Computed values

- Ta3Pt3Ge2Si (P-6): LDA (VWN) total density of states (TDOS) at E_F 0.597 states/eV per atom
- GaAl2As2P (No. 8), +3.6% uniaxial strain along [100]: r2SCAN+D3(BJ) calculated minimum vertical band gap 1.732 eV
- CoCu3 (Cmmm), +3% uniaxial strain along [100], other dimensions held: MEAM (force field) strain energy E_s 7.523 meV atom⁻¹, uniaxial stress (+ tensile, − compressive) 6.464 GPa
- InTe (No. 194): PBE+D3(BJ) incompressibility 45 GPa [lab value: InTe (I4/mcm): bulk modulus 28.7 GPa (high-pressure diffraction)]
- ordered Ge0.5Si0.5O2 (No. 20), +2% uniaxial strain along [001], other dimensions held: DFT (PBE) strain energy E_s 0.449 meV atom⁻¹, uniaxial stress (+ tensile, − compressive) 0.835 GPa
- Cd3MgSe3Te (No. 156), +1% uniaxial strain along [11-20]: DFT (PBEsol) ⟨ε_⊥⟩ -0.362 %
- PbSrZr2O6 (No. 38), on the lattice of BaSrZr2O6: DFT (PBE) average nearest-neighbor distance 2.141 Å, mean Pb-site bond distance (CN = 12) 3.011 Å
- Cu2PbO2 (No. 15), -0.75% biaxial strain in the (001) plane: PET-OMat-S (machine-learned potential) strain energy E_s 0.425 meV atom⁻¹, average of the two in-plane principal stresses (tension taken as positive) -0.587 GPa
- SiSSe (No. 156), +2.25% shear strain between [1-100] and [0001]: PBE+D3(BJ) strain energy E_s 0.344 meV atom⁻¹, shear stress τ 0.246 GPa
- Ru4Ir3 (No. 156), -0.75% uniaxial strain along [11-20]: DFT (PBEsol) strain energy E_s 1.392 meV atom⁻¹, uniaxial stress (+ tensile, − compressive) -4.299 GPa
- RuNiSi2 (No. 4), -2% uniaxial strain along [001]: DFT (PBEsol) a 4.584 Å, length of lattice vector b 4.638 Å, cell length c 4.469 Å, calculated density 7.548 g cm⁻³, average nearest-neighbor distance 2.354 Å, smallest first-neighbour distance of ruthenium 2.373 Å
- TaMo3S8 (No. 187), +3% uniaxial strain along [0001]: DFT-LDA density of electronic states g(E) within roughly 0.4 eV on either side of the Fermi level 0.174 states/eV per atom